Computed values

crystal	space group	case	lab value	theory	remark	result
SrLaGaO4	I4mm	+0.5% biaxial strain in the (110) plane	-	PBEsol	-	out-of-plane strain ε_⊥ for the (110) orientation -0.410 %
Ga3AlSb2As2	Pmm2	+2% biaxial strain in the (100) plane	-	PET-OMat-S (machine-learned potential)	-	energy relative to the unstrained structure 7.046 meV atom⁻¹; mean biaxial stress (tension positive) 2.078 GPa
AlGaAs2	P3m1	(0001)-plane biaxial strain: -2.4%	-	GFN1-xTB (tight binding)	-	energy relative to the unstrained structure 11.73 meV atom⁻¹; mean biaxial stress (tension positive) -3.559 GPa
tetragonal TiBaO3	-	+1.5% (001) biaxial strain, out-of-plane dimension fixed	TiBaO3 (P4mm): band gap 3.2 eV (undoped)	GW (G₀W₀@PBEsol)	-	theoretical band gap 3.34 eV
Hf2Si	R-3m	-	-	PBE	-	bulk modulus K 107 GPa
Hf3N2O3	Cmcm	-	-	PBEsol	-	a 4.022 Å; b lattice parameter 10.48 Å; c lattice constant 10.49 Å; ρ 9.186 g/cm^3; avg. NN distance r_NN 2.083 Å; shortest O nearest-neighbour distance 2.062 Å
hexagonal close-packed Ti	-	+5.4% [0001]/[1-100] shear strain	-	PET-MAD-S 1.6 (machine-learned potential)	-	energy relative to the unstrained structure 3.863 meV atom⁻¹; shear stress τ 1.329 GPa
Ga2NP	P-6m2	-	-	PBE+D3(BJ)	-	enthalpy of formation 0.37 eV atom⁻¹
VS2	-	free-standing 2D crystal, +3% equibiaxial in-plane strain	-	PBEsol+U	without LO-TO splitting	ω_max(Γ) 437 1/cm
Fe5Mn	P-3m1	(0001)-plane biaxial strain: +0.75%	-	PBEsol	-	magnetization M 1.91 μ_B/atom
tetragonal WO3	P4/ncc	(001)-plane biaxial strain: +2.4%	unstrained WO3 (P4/ncc): volume 13.74 Å³/atom (diffraction)	MACE-MPA-0 (machine-learned potential)	doubtful	cell volume per atom 14.9 Å^3/atom
HfZrO4	Pc	+2% biaxial strain in the (100) plane, other dimensions held	-	PBE	-	theoretical minimum direct energy gap 3.932 eV
LaSbFe2O6	R3	-	-	PBEsol	doubtful: it includes the strain energy of another functional's geometry	enthalpy of formation -1.85 eV atom⁻¹
Co3Pt3Fe2	P4mm	(001)-plane biaxial strain: +2.4%	-	PBEsol	-	magnetization M 1.47 μ_B/atom
Co	Fm-3m	-	density 8.8 g/cm³ (fcc, 298 K), a = 3.545 Å (fcc, bulk)	LDA	-	ρ 9.756 g/cm^3; avg. NN distance r_NN 2.421 Å; a 3.423 Å; shortest Co nearest-neighbor distance 2.421 Å
Sn2CuAu	Pnnm	+2% [010] uniaxial strain	-	RPBE	-	theoretical band gap 0.00 eV
Hf2TaNbC4	I4/mmm	-	-	PBE	-	average DOS within approximately ±0.4 eV of the Fermi level 0.283 states/eV per atom
Ru2AlKO6	Imm2	(001)-plane biaxial strain: +0.5%	-	PBEsol	-	cell volume per atom 10.7 Å^3/atom
Zr2Zn	I4/mmm	-	a = 3.3, c = 11.26 Å (MoSi2 type)	r2SCAN	-	ρ 6.716 g/cm^3; avg. NN distance r_NN 2.922 Å; a 3.292 Å; c lattice constant 11.31 Å; average distance from the Zn site to its 12 nearest neighbors 3.045 Å
Sc2AlIn3N6	P2/m	-	-	PET-OMat-S (machine-learned potential)	-	cell volume per atom 11.8 Å^3/atom
CrSe	P6_3mc	-	-	LDA	doubtful: it includes the strain energy of another functional's geometry	enthalpy of formation 0.06 eV atom⁻¹
Zn2SnSiN4	Pc	-	-	MACE-MPA-0 (machine-learned potential)	-	polycrystalline shear modulus in the Voigt-Reuss-Hill approximation 76.01 GPa; polycrystalline Young's modulus (Hill) 195.7 GPa; Hill-averaged Poisson ratio 0.287; polycrystalline longitudinal sound velocity 6.714 km s⁻¹; polycrystalline transverse sound velocity 3.669 km s⁻¹; elastic Debye temperature θ_D 528.2 K
SnSi11	C2	-	-	PET-OMat-S (machine-learned potential)	-	bulk modulus K 81 GPa
Cd3Li	Pm-3m	-	-	PBE	-	average DOS within approximately ±0.2 eV of the Fermi level 0.337 states/eV per atom; average electron speed at the Fermi level 11.88 10⁵ m/s; polycrystalline shear modulus in the Voigt-Reuss-Hill approximation 16.71 GPa; polycrystalline Young's modulus (Hill) 44.68 GPa; elastic stiffness constant C11 59.34 GPa; elastic stiffness constant C12 38.99 GPa
BaSrSb4O12	P2/m	-2.25% biaxial strain in the (001) plane, other dimensions held	-	PBE	-	avg. NN distance r_NN 2.068 Å; shortest Ba nearest-neighbour distance 2.640 Å; longest Ba bond length in the first coordination shell 2.645 Å
YSc4N5	R-3m	-	-	PBEsol	-	enthalpy of formation -2.02 eV atom⁻¹
ZrGeO4	I-4m2	pressurized to 6 GPa	-	HSE06@PBE	-	theoretical minimum direct energy gap 5.400 eV
PbSiGe2	P3m1	-	-	PBEsol	-	cell volume per atom 27.0 Å^3/atom
Ba2AsTaO6	P4/mmm	-	-	PBEsol	-	average DOS within approximately ±0.2 eV of the Fermi level 0.054 states/eV per atom
cubic perovskite SnCsI3	-	(111)-plane biaxial strain: -0.8%	-	PBEsol	doubtful	energy relative to the unstrained structure 0.396 meV atom⁻¹
BiSbSe3	R3m	-	-	PBE+D3(BJ)	-	lowest Γ-point phonon frequency excluding acoustic modes (imaginary reported as negative) 48.77 1/cm
1T-SnSSe	-	-	-	PBE+D3	-	cell volume per atom 25.0 Å^3/atom